{"compound": "Th3P4-type La3Te4", "system": "structure from r2SCAN with the rVV10 vdW correction", "method": "mTASK", "computed bandgap [eV]": 0.0}
{"compound": "Tl3TaS4", "space_group": "I-43m", "method": "HSEsol", "computed bandgap [eV]": 3.1, "experiment": "band gap 2.7 eV (optical absorption edge)"}